Simulation summary

Within DFT-HSE06, cubic NbIrNi₄ (F4̄3m) is found to have a density of states within about 0.4 eV of the Fermi level of 0.655 states/eV per atom.

A neutral C interstitial in monoclinic Pd₃AgZn (C2/m) (30 atoms per supercell) was studied in DFT-PBEsol, where its density of states within about 0.4 eV of the Fermi level equals 0.418 states/eV per atom.

Neutral interstitial Se in rhombohedral Pd₃Se₂ (R32) (45 atoms per supercell) was studied in DFT-HSE06, where its density of states within about 0.4 eV of the Fermi level equals 0.346 states/eV per atom.

In the lab, Fe2B (I4/mcm) shows an ordered moment of 1.9 μB (tetragonal CuAl2-type, for Fe). Within HISS, CuAl2-type Fe₂B is found to have a density of states within about 0.4 eV of the Fermi level of 0.243 states/eV per atom, a spin polarisation near the Fermi level of -2.32 % and a largest spin moment on one atom of 2.906 μB.

A neutral Al interstitial in In5AlAs6 (P-1) (36-atom cell) was studied in DFT-PBEsol, where its density of states within about 0.4 eV of the Fermi level equals 0.416 states/eV per atom.

A Li dopant on a Cu site in tetragonal CoPtPdCu (P4mm) (1 out of 8) was studied in DFT-r2SCAN, where its density of states within about 0.4 eV of the Fermi level equals 0.710 states/eV per atom, its spin polarisation near the Fermi level equals -54.08 %, its net spin moment of the cell equals 20.96 μB and its largest spin moment on one atom equals 2.245 μB.

Within HSE03, a neutral La vacancy defect in tetragonal LaPd₆Bi (P4/mmm) (32 atoms per supercell) is found to have a density of states within about 0.4 eV of the Fermi level of 0.311 states/eV per atom.

monoclinic HfTiNb₂Co₂Si₄ (Cm) was studied in r2SCAN+rVV10, where its density of states within about 0.4 eV of the Fermi level equals 0.557 states/eV per atom and its energy of mixing from HfNbCoSi2 and TiNbCoSi2 in the C2/m structure equals 3.928 meV/atom.

Within r2SCAN-L, monoclinic NbSnTe₂SSe (Pm) is found to have a density of states within about 0.4 eV of the Fermi level of 0.355 states/eV per atom.

P substituting for S in CoTeS2 (R-3m) (25% P) was studied in r2SCAN+rVV10, where its density of states within about 0.4 eV of the Fermi level equals 0.513 states/eV per atom.

Within r2SCAN+SOC, orthorhombic Sc₆Ir₅ (Immm) is found to have a density of states within about 0.4 eV of the Fermi level of 0.405 states/eV per atom.

tetragonal ScPtAu (I4mm) was studied in M06-SX (remark: doubtful: differences from other cells or methods may come from unequal k-meshes, smearings or other settings), where its density of states within about 0.4 eV of the Fermi level equals 0.350 states/eV per atom.

Within r2SCAN+rVV10, tetragonal TaNbCo₅Ni (P4/mmm) (remark: doubtful: a missing or small moment may come from starting with too little spin, or none) is found to have a density of states within about 0.4 eV of the Fermi level of 0.780 states/eV per atom.

A neutral N interstitial in tetragonal Ba₇Bi₃O₂ (I4/mmm) (24 atoms per supercell) was studied in DFT (LDA), where its density of states within about 0.4 eV of the Fermi level equals 0.352 states/eV per atom.

Within rev-vdW-DF2, Na substituting for Zr in ZrTe (P-6m2) (1 in 18) is found to have a density of states within about 0.4 eV of the Fermi level of 0.469 states/eV per atom.

A neutral Co-on-Ir antisite in rhombohedral Hf₄IrCo₃ (R3̄m) (32 atoms per supercell) was studied in BEEF-vdW, where its density of states within about 0.4 eV of the Fermi level equals 0.801 states/eV per atom, its spin polarisation near the Fermi level equals 8.61 %, its net spin moment of the cell equals 14.55 μB and its largest spin moment on one atom equals 1.219 μB.